Calculated properties

rev-vdW-DF2 run on MAX-phase CGeTi2 finished: longitudinal speed of sound = 7.38 km/s, transverse speed of sound = 4.41 km/s, Debye temperature = 613 K; vs lab value: Debye temperature 728 K (211 MAX phase, from elastic constants)
PBE0 run on orthorhombic KO6Te2Y [Pnma, #62] finished: lattice constant a = 13.725 Å, lattice constant b = 5.996 Å, lattice constant c = 8.819 Å; vs lab value: a = 13.563, b = 5.991, c = 8.56 Å (298 K, diffraction, on the paper's own axes)
HSEsol run on monoclinic NaS2Sb [C2/c, #15] finished: energy of formation = -0.75 eV/atom
LAK run on löllingite-type As2Ru finished: volume = 17.6 Å³/atom; vs lab value: volume 16.61 Å³/atom (diffraction)